{"formula": "Al4Si3GeP4", "sg": "Cm, no. 8", "xc": "r2SCAN", "volumetric mass density [g/cm3]": 2.591, "mean nearest-neighbour distance [angstrom]": 2.352, "lattice constant a [angstrom]": 19.32, "lattice parameter b [angstrom]": 3.874, "unit cell dimension c [angstrom]": 6.702, "cell angle beta (conventional cell) [deg]": 96.63}
{"formula": "CsRbCa2P2", "sg": "P4mm, no. 99", "xc": "PBEsol", "bulk modulus B0 [GPa]": 25}
{"formula": "HfTi2Cu3", "sg": "P-3m1, no. 164", "xc": "PBEsol", "polycrystalline transverse sound velocity [km/s]": 1.948, "Debye temperature ΘD from the average sound velocity [K]": 266.5}
{"formula": "CaHgAsCl", "sg": "R-3m, no. 166", "xc": "HSE06+D3(BJ)", "formation energy [eV/atom]": -1.29}
{"formula": "TaMn4Ru", "sg": "F-43m, no. 216", "xc": "r2SCAN", "lowest q = 0 optical phonon frequency ν_opt (minus sign if imaginary) [cm-1]": 105.2}
{"formula": "CsNaBr2", "sg": "R-3m", "case": "at 3 GPa", "xc": "PBEsol", "lowest q = 0 optical phonon frequency ν_opt (minus sign if imaginary) [cm-1]": 76.89, "average electronic part of the relative permittivity": 3.125, "mean long-wavelength refractive index": 1.768, "birefringence (ne − no)": 0.047}
{"formula": "CuZn3Te4", "sg": "P-43m, no. 215", "xc": "PET-OMat-S (machine-learned potential)", "volume [Å^3/atom]": 28.4}
{"formula": "BaSr2NiSi2O8", "sg": "P-3m1", "xc": "HSE06", "formation energy [eV/atom]": -2.88}
{"formula": "Cu2As", "sg": "Fm-3m, no. 225", "xc": "AM05", "volume [Å^3/atom]": 14.8, "experiment": "Cu2As (P4/nmm): volume = 14.21 Å³/atom (diffraction)"}
{"formula": "orthorhombic CsPbBr3", "sg": "Pnma", "case": "+1.6% uniaxial strain along [001]", "xc": "r2SCAN", "remark": "without LO-TO splitting", "highest optical phonon frequency at Γ [cm-1]": 146}
{"formula": "HfAgGa", "sg": "P-6m2, no. 187", "xc": "r2SCAN", "D(E) averaged from about 0.2 eV below to about 0.2 eV above EF [states/eV per atom]": 0.475, "mean carrier speed at the Fermi energy [10⁵ m/s]": 5.092}
{"formula": "PbBrI", "sg": "P21/m, no. 11", "case": "(100) biaxial strain, ε = -1%", "xc": "HSE06", "calculated minimum direct band gap [eV]": 3.196}
{"formula": "MgZnZr6O2", "sg": "Fm-3m, no. 225", "xc": "r²SCAN+rVV10", "formation energy [eV/atom]": -1.18}
{"formula": "IrCu2Al", "sg": "I4/mmm, no. 139", "xc": "HSE06", "formation energy [eV/atom]": -0.28}
{"formula": "NaIBr2", "sg": "R-3m, no. 166", "xc": "LDA", "hole eff. mass (directional harmonic avg.) [m0]": 1.149, "elastic modulus C11 [GPa]": 15.63, "elastic modulus C12 [GPa]": 13.40, "elastic modulus C13 [GPa]": 19.59, "elastic modulus C33 [GPa]": 72.83}
{"formula": "kappa-Co3AlC", "xc": "MACE-MPA-0 (machine-learned potential)", "formation energy [eV/atom]": -0.24}
{"formula": "GaAlBN3", "sg": "Imm2, no. 44", "xc": "PET-MAD-S 1.6 (machine-learned potential)", "formation energy [eV/atom]": -0.93}
{"formula": "KGdTe2", "sg": "R-3m", "case": "+1.6% uniaxial strain along [0001]", "xc": "LDA", "largest atomic spin magnetic moment [Bohr magnetons]": 6.902}
{"formula": "Cd5Sn3Se8", "sg": "R-3m", "case": "+1.5% biaxial strain in the (0001) plane", "xc": "r2SCAN", "volume [Å^3/atom]": 24.9}
{"formula": "BaMg5P4", "sg": "P-3m1, no. 164", "case": "uniaxially strained by +1.5% along [1-100]", "xc": "MACE-MPA-0 (machine-learned potential)", "volume [Å^3/atom]": 22.4}
{"formula": "La2Mn2O3Te2", "sg": "I4/mmm, no. 139", "case": "(100) biaxial strain, ε = -2.4%", "xc": "LDA+U", "magnetization M [Bohr magnetons per atom]": 0.00}
{"formula": "hexagonal Sb2Te", "case": "uniaxially strained by +1.6% along [1-100]", "xc": "HISS", "remark": "doubtful", "calculated energy gap [eV]": 0.23}
{"formula": "InGa3Al2P6", "sg": "Pmm2, no. 25", "xc": "PBEsol", "remark": "doubtful", "average electronic part of the relative permittivity": 9.979, "mean long-wavelength refractive index": 3.159}
{"formula": "FeB-type TiSi", "case": "shear strain of +3.38% between the [100] and [010] directions", "xc": "MGGAC", "D(E) averaged from about 0.2 eV below to about 0.2 eV above EF [states/eV per atom]": 0.264}